Measurements on YTiO3 (Pnma) find a volume of 11.47 Å³/atom (127 K, diffraction). Calculations on YTiO3 (R-3c) with PBEsol yield an atomic volume of 11.3 Å3/atom.
With SCAN, we obtain for vacancy-ordered double perovskite cesium hexachloroplatinate (-0.5% uniaxial strain along [111]) a directionally averaged hole effective mass (harmonic mean) of 3.496 m_0, a total energy per atom referenced to zero strain of 0.137 meV/atom and a uniaxial stress σ (positive in tension) of -0.147 GPa.